Simulation summary

Task: estimate the mBEEF result for Li2BeS2 (space group Ibam) (remark: doubtful).
Answer: hole mass (harmonic mean over directions) 0.884 m_e

Task: estimate the PBEsol+U+SOC result for trigonal Hf<sub>2</sub>SnPtS<sub>8</sub> (space group P3m1).
Answer: computed band gap 0.7 eV

Q: What does rev-vdW-DF2 give for tetragonal NaLiAg<sub>2</sub>HfS<sub>4</sub> (space group P-42m) ((001)-plane biaxial strain: +2%)?
A: The volume is 26 Å³/atom.

Task: estimate the DFT-r2SCAN result for rhombohedral Sr<sub>4</sub>N<sub>2</sub>HI (space group R-3m) (using the Ba<sub>4</sub>N<sub>2</sub>HI cell parameters).
Answer: static dielectric constant 42

Q: What does DFT (LDA) give for BeIn2SiN4 (space group I-42m)?
A: The computed band gap is 1.4 eV.

Q: What does DFT-r2SCAN give for orthorhombic Ga<sub>2</sub>AlNP<sub>2</sub> (space group Imm2)?
A: The volume is 17 Å³/atom.

Q: What does optPBE-vdW give for cubic VRh (space group Pm-3m)?
A: The volume is 14 Å³/atom.
Measurements on VRh (P4/mmm) find a volume of 13.58 Å³/atom (diffraction).

Task: estimate the DFT-r2SCAN result for AgMnInTe3 (space group P1) (+1.5% biaxial strain in the (100) plane).
Answer: lattice constant a 4.494 Å, lattice constant b 6.542 Å, lattice constant c 7.974 Å, density 5.444 g/cm³, mean distance to the nearest neighbour 2.753 Å and shortest distance from Ag to its first shell of neighbours 2.790 Å

Task: estimate the DFT-PBEsol result for tetragonal ZnZr<sub>3</sub>N<sub>4</sub> (space group I4/mmm) (using the MgZr<sub>3</sub>N<sub>4</sub> cell parameters).
Answer: resistivity at 300 K 26 μΩ cm

Q: What does WC give for Ta2WN3 (space group R32) (remark: doubtful: it includes the strain energy of another functional's geometry)?
A: The energy of mixing from WN and TaN in the P-6m2 structure is -12.83 meV/atom.

Q: What does PET-OMat-S (machine-learned potential) give for Ti4Ru3Al (space group Pmmm)?
A: The lowest optical phonon at the zone centre (negative if imaginary) is 95.01 cm⁻¹.

Q: What does DFT-r2SCAN give for Na3InP2O8 (space group C2/m)?
A: The lattice constant a is 8.636 Å, the lattice constant b is 5.465 Å, the lattice constant c is 7.023 Å, the density is 3.745 g/cm³, the mean distance to the nearest neighbour is 1.736 Å and the β of the conventional cell is 90.14 °.

Task: estimate the DD-r2SCANH result for rhombohedral Be<sub>3</sub>Zn<sub>2</sub>S<sub>3</sub>Se<sub>2</sub> (space group R3m).
Answer: computed smallest direct gap 4.203 eV

Task: estimate the DFT (LDA) result for SnGe3O4 (space group P1).
Answer: lowest optical phonon at the zone centre (negative if imaginary) 93.33 cm⁻¹

Q: What does DFT-r2SCAN give for tetragonal Ti<sub>4</sub>Zn (space group I4/mmm) (under biaxial strain of +2.4% in the (100) plane, other dimensions fixed)?
A: The mean distance to the nearest neighbour is 2.856 Å, the shortest distance from Zn to its first shell of neighbours is 2.838 Å and the longest distance from Zn to its first shell of neighbours is 2.953 Å.

Task: estimate the DFT-HSE06 result for r-boron monosulfide.
Answer: computed smallest direct gap 4.313 eV